First-principles data

altaite (PbTe), ε_biax = +2% in the (001) plane | SevenNet-0 (machine-learned potential) | energy relative to the unstrained cell: 8.699 meV/atom | mean in-plane stress, positive in tension: 1.883 GPa
In3Ni2 [P-3m1], ε_biax = +2% in the (0001) plane | PET-OMat-S (machine-learned potential) (remark: without LO-TO splitting) | top optical phonon: 217 cm-1
Mo2S3Te [P3m1] | r2SCAN+rVV10 | energy of formation: -0.8 eV/atom
TaAs [I41md], ε_biax = +0.5% in the (001) plane | PBEsol | lowest optical phonon at the zone centre (negative if imaginary): 119.4 cm⁻¹
Ni3TeO6 [R3], (0001) biaxial strain, ε∥ = -3%, ε⊥ = 0 | r2SCAN | hole mass (harmonic mean over directions): 3.761 m_e | largest spin moment on one atom: 1.646 μB | energy relative to the unstrained cell: 29.41 meV/atom | mean in-plane stress, positive in tension: -15.73 GPa; vs experiment: unstrained Ni3TeO6 (R3): ordered moment 1.93 μB (for Ni, 1.5 K, neutron powder diffraction)
ZnSiN2 [P3m1], -0.5% uniaxial strain along [0001] | WC | volume: 10 Å³/atom
tetragonal Ru2Si3 [P-4c2] | HSE06 | calculated band gap: 0.9 eV; vs experiment: band gap 0.44 eV (high-temperature, thermal gap)
ordered Hf0.25Zr0.75O2 [I-42m] | SevenNet-0 (machine-learned potential) | energy of formation: -3.4 eV/atom
ordered YGa0.5Al0.5N2 [Pmm2] | r2SCAN (remark: doubtful: it includes the strain energy of another functional's geometry) | energy of formation: -1.2 eV/atom
calcite-type ZnCO3, ε_biax = +1% in the (0001) plane | PBEsol | lowest optical phonon at the zone centre (negative if imaginary): 146.9 cm⁻¹ | mean electronic relative permittivity: 3.493 | long-wavelength refractive index (mean over directions): 1.869 | birefringence (extraordinary less ordinary index): -0.265; vs experiment: unstrained ZnCO3 (R-3c): refractive index 1.7; unstrained ZnCO3 (smithsonite, R-3c): size of the birefringence 0.23 (at 589 nm)
SnVS4 [P3m1], ε_biax = -2.25% in the (0001) plane | HSE06 | calculated band gap: 0.6 eV
ordered Ba0.5Ca0.5Hf0.5Ti0.5O3 [I-4], under 10 GPa | GLLB-SC (remark: doubtful) | mean electron mass: 1.41 m_e
Ga2O3 [R-3c], fixed Al2O3 cell | PET-MAD-S 1.6 (machine-learned potential) | bulk modulus: 396 GPa; vs experiment: unstrained Ga2O3 (R-3c): bulk modulus 220 GPa (powder, synchrotron X-ray diffraction in a diamond-anvil cell)
Ti2CoAl3 [P4mm] | r2SCAN | density of states within about 0.2 eV of the Fermi level: 0.756 states/eV per atom
BiAgPI [Pm], under 1.5 GPa | PBE (remark: doubtful) | density of states within about 0.2 eV of the Fermi level: 0.257 states/eV per atom
Ca3BN3 [P4/mmm], +1.5% strain applied along the [100] axis | PBEsol | mean electron mass: 0.35 m_e
NiAgGa2 [Amm2] | MACE-MPA-0 (machine-learned potential) (remark: without LO-TO splitting) | top optical phonon: 269 cm-1
Pt2SnSe6, isolated sheet, biaxial strain ε∥ = +1% | PBEsol | energy relative to the unstrained cell: 2.116 meV/atom | mean in-plane stress, positive in tension: 0.859 N/m
fluorite-type Al2Pt | PBEsol | lowest optical phonon at the zone centre (negative if imaginary): 239.1 cm⁻¹
PtVTe4 [P2/m], ε_biax = +3% in the (100) plane | LDA (VWN) | density of states within about 0.2 eV of the Fermi level: 0.748 states/eV per atom | spin polarisation near the Fermi level: 53.81 % | largest spin moment on one atom: 1.570 μB
PbGe3Si2N8 [Pm], -1.2% uniaxial strain along [010] | PW91 | mean electron mass: 0.34 m_e
Ge2ZnO3 [P4mm] | HSE06@PBE | calculated smallest direct gap: 2.276 eV
Ruddlesden-Popper ZrSr2O4 [I4/mmm], ε_biax = -1.5% in the (001) plane | BLYP | volume: 16 Å³/atom
Ga3NSb2 [I-4m2] | MACE-MPA-0 (machine-learned potential) (remark: doubtful: it relaxed to a cell whose proportions differ from the given one's by over 8%) | volume: 22 Å³/atom